Experiment gives Be2B (Fm-3m) a volume of 8.49 Å³/atom (diffraction). With PBEsol, we obtain for antifluorite Be2B a mean atomic volume of 8 Å^3/atom.

With PW91, we obtain for Nb substituting for Ti in HfTiO4 in P21 (25% Nb) a net spin magnetization integrated over the cell of 1 μ_B and a highest spin magnetic moment among all atomic sites of 0.331 μ_B.

With HSE06@PBE, we obtain for an ordered Sn0.5Ge0.5S0.5Te0.5(11-20) slab in R3m (4.2 Å film) a calculated lowest direct band-gap energy E_dir of 1.860 eV.

Calculations on a BeCo2Si(110) slab in Fm-3m (9.4 Å film) with MACE-MPA-0 (machine-learned potential) yield a surface energy per unit area of 2.2 J m⁻².